Simulation summary

RuCuAl4 [Cmmm] / DFT (LDA) / volume per atom: 14 A^3/atom
W3ZrGeSi7 [I4mm] / DFT (PBEsol) / density of states N(E) averaged over approximately E_F ± 0.4 eV: 0.270 states/eV per atom
MgZn2S2Se [P3m1], -1.5% biaxial strain in the (0001) plane / DFT (PBE) (remark: without LO-TO splitting) / highest-frequency Γ mode without LO–TO splitting: 352 cm⁻¹
Ag2Al2Se3Te [C2] / DFT (PBE) / ΔH_f: -0.5 eV atom⁻¹
wurtzite aluminum nitride, ε_[0001] = +2%, uniaxial / DFT (PBE) / volume per atom: 11 A^3/atom [experimental value: unstrained AlN (P63mc): volume 10.43 Å³/atom (diffraction)]
Janus PtSSe [P3m1] / DFT (LDA) / incompressibility: 82 GPa
ReVS4 [P-3m1] / DFT (LDA) / magnetization M: 0.0 Bohr magnetons per atom
TiNbGe4 [F222] / CHGNet 0.3.0 (machine-learned potential) / volume per atom: 16 A^3/atom
cadmium selenide [P6_3/mmc] / DFT (PBE) / volume per atom: 28 A^3/atom [experimental value: CdSe (P63mc): volume 28.05 Å³/atom (diffraction)]
B2 MgAg [Pm-3m] / DFT (PBEsol) / ΔH_f: -0.3 eV atom⁻¹ [experimental value: formation enthalpy -36.9 kJ/mol (at 273 K, by solution calorimetry)]
Pb4SeTe3 [R-3m], ε_[11-20] = -1.5%, uniaxial / DFT (PBE) / cell parameter along the c axis: 45.11 angstrom / D_calc: 7.948 g/cm³ / ⟨d_NN⟩: 3.209 angstrom / smallest first-neighbour distance of lead: 3.125 angstrom / maximum first-shell Pb–neighbour separation r_max: 3.272 angstrom / mean ε_trans: 0.473 %
WMo [Cmmm] / RPBE / volume per atom: 16 A^3/atom
Sc2LuAlO6 [R3] / MACE-MPA-0 (machine-learned potential) / incompressibility: 171 GPa
SnSi2 [P-3m1], on the lattice of GeSi2 / DFT (r2SCAN) / ⟨d_NN⟩: 2.336 angstrom / average distance from the Sn site to its 4 nearest neighbors: 2.572 angstrom
cobalt aluminide [P6_3/mmc], at the lattice parameters of CoCu / DFT (LDA) / density of states N(E) averaged over approximately E_F ± 0.2 eV: 1.020 states/eV per atom / mean Fermi speed: 3.263 10⁵ m/s / maximum atom-resolved spin moment: 0.000 Bohr magnetons
wurtzite gallium(III) nitride / DFT (PBE) / c33: 356.4 GPa / c44: 89.45 GPa / polycrystalline Poisson's ratio ν (Hill average): 0.246 / Vickers hardness H_V from an empirical formula: 15.78 GPa / longitudinal sound speed in the polycrystalline material: 7.245 km s⁻¹ / isotropic aggregate V_S: 4.204 km s⁻¹ [experimental value: C33 398 GPa (wurtzite), C44 105 GPa (wurtzite), Poisson's ratio 0.23 (biaxial strain, survey of literature data, x-ray lattice strain), Vickers hardness 12 GPa, longitudinal speed of sound 8 km/s (wurtzite), transverse speed of sound 4.444 km/s (single crystal, average of measured single-crystal elastic constants)]
CeTiO2S [P4/mmm] / DFT (PBE) / volume per atom: 15 A^3/atom
MgZn2Se3 [Imm2], ε_[001] = +4.5%, uniaxial / DFT (PBEsol) / electron band mass: 0.12 m0
PdNi4Si10 [Immm] / DFT (PBE) / density of states N(E) averaged over approximately E_F ± 0.4 eV: 0.298 states/eV per atom
Pt4GeSi3 [Pm], +0.5% uniaxial strain along [010] / PET-MAD-S 1.6 (machine-learned potential) / volume per atom: 15 A^3/atom
Ru3Pt [Pmm2], +1.6% uniaxial strain along [010] / DFT (PBEsol) / density of states N(E) averaged over approximately E_F ± 0.2 eV: 1.091 states/eV per atom / mean Fermi speed: 3.903 10⁵ m/s / energy relative to the unstrained structure: 5.192 meV/atom / uniaxial stress (tension positive): 7.764 GPa
Ge2N2O [Cmc2_1], biaxially strained by -3.6% in the (100) plane / SevenNet-l3i5 (machine-learned potential) / energy relative to the unstrained structure: 20.05 meV/atom / mean in-plane stress (negative in compression): -6.270 GPa
cubic spinel cadmium chromite, AFM, alternating (001) planes / DFT (PBEsol) / volume per atom: 11 A^3/atom [experimental value: CdCr2O4 (Fd-3m): volume 11.34 Å³/atom (diffraction)]
lead monoxide, nanosheet, uniaxial ΔL/L_0 = +2.4% along the in-plane direction orthogonal to a shortest lattice vector / DFT (r2SCAN) / ionization potential: 5.0 eV